DFT results

Crystal & Space group & Case & Functional & Result & experiment \\
\hline
MgGa$_{2}$GeO$_{6}$ & #15 & - & HSEsol & calculated minimum direct band gap 4.018 eV & - \\
Y$_{2}$Cu$_{2}$O$_{5}$ & #12 & (010) surface plane, 7.8-Å-thick slab & hybrid DFT (HSE06) & calculated minimum direct band gap 0.479 eV & - \\
Sr$_{2}$BiI & - & film with its surfaces parallel to the (11$\bar{2}$0) planes, ≈10-Å-thick layer with the outermost Bi substituted by Sb, indices in the ordered crystal's lattice basis & hybrid DFT (HSE06) & calculated minimum direct band gap 1.486 eV & - \\
VTe$_{2}$H & #160 & - & HISS & calculated minimum direct band gap 1.942 eV; directional harmonic mean hole mass ⟨1/m$_{h}$*⟩⁻¹ 0.903 m₀ & - \\
B$_{4}$P$_{2}$AsSb & #8 & (010) surface plane, 8.4-Å-thick slab & hybrid DFT (HSE06) & calculated minimum direct band gap 1.306 eV & - \\
francium thorium iodide Fr₂ThI₆ & P3̄m1, #164 & (101̄0) facet, d_slab = 7.3 Å & HISS & calculated minimum direct band gap 4.492 eV & - \\
Y$_{2}$Ge$_{3}$N$_{4}$O$_{3}$ & #113 & (100) surface plane, 3.9-Å-thick slab & HSEsol & calculated minimum direct band gap 2.964 eV & - \\
Cu2CdIn2Se5 & Cm & (010) surface, 8.3 Å film & HSE12 & calculated minimum direct band gap 1.717 eV & - \\
Fr2AsOF5 & I4mm & - & TASK & calculated minimum direct band gap 5.365 eV & - \\
Cd$_{2}$SeTe & #122 & (110) surface plane, 6.7-Å-thick slab & TASK & calculated minimum direct band gap 2.587 eV & - \\
GeSe & #44 & (010) surface plane, 15.8-Å-thick slab & DFT (r2SCAN) & calculated minimum direct band gap 1.314 eV & bulk GeSe (orthorhombic layered, Pnma): smallest direct gap 1.21 eV (300 K, photoreflectance) \\
SrSbS$_{2}$I & #11 & (010) surface plane, 15.7-Å-thick slab & hybrid DFT (HSE06) & calculated minimum direct band gap 2.633 eV & - \\